Compound; Space group; Case; measured; Functional; Result
CsGeI2Br; Pmmm; P = 2 GPa; -; DFT-PBEsol; calculated band-gap energy 1.46 eV
Sc5Al3N8; C2/m; -; -; DFT-PBEsol; hole effective mass (harmonic mean over directions) 0.423 m_e
Mg2HfSiO6; R3; -; -; DFT (r2SCAN); electron effective mass m* 0.63 m_e
CsCl-type AgZn; -; +2% axial strain in the [111] direction; unstrained AgZn (Pm-3m): volume = 15.72 Å³/atom (diffraction); DFT-PBEsol; average volume per atom 15.3 A^3/atom